Simulation summary

Crystal  Space group  System  experiment  Functional  Melting point [K]
D019 GaTi3  P63/mmc, No. 194  -  -  r2SCAN meta-GGA  1518
NaCl-type sodium iodide  -  -  melting point = 651 °C (cubic)  r2SCAN meta-GGA  889.4
LiF  Fm-3m  -  melting point = 845 °C (cubic)  r2SCAN meta-GGA  1206
B20 RuGe  P213, No. 198  P = 8 GPa  RuGe (P213) at ambient pressure: melting point = 1783 K (differential thermal analysis)  r2SCAN meta-GGA  1883
rock-salt SnTe  Fm-3m  -  melting point = 1079 K (CRC Handbook value)  r2SCAN meta-GGA  957.4
wurtzite zinc selenide  P63mc, No. 186  -  melting point = 1515 °C (hexagonal)  r2SCAN meta-GGA  1657
antifluorite magnesium germanide  Fm-3m, No. 225  -  melting point = 1388 K  GGA-PBEsol  1103
rock-salt strontium selenide  Fm-3m, No. 225  -  melting point = 1873 K (phase diagram)  GGA-PBEsol  2337
stannite SnHgCu2Se4  -  -  melting point = 712 °C (congruent)  GGA-PBEsol  709.5
rock-salt RbI  Fm-3m  at 1 GPa  RbI (Fm-3m) at ambient pressure: melting point = 911 K  r2SCAN meta-GGA  960.0
sellaite (magnesium fluoride)  -  P = 2.5 GPa  MgF2 (P42/mnm) at ambient pressure: melting point = 1536 K (CRC Handbook value)  r2SCAN meta-GGA  1716
galena (lead sulfide)  -  P = 8 GPa  PbS (galena, Fm-3m) at ambient pressure: melting point = 1113 °C, or 1386 K  GGA-PBEsol  1612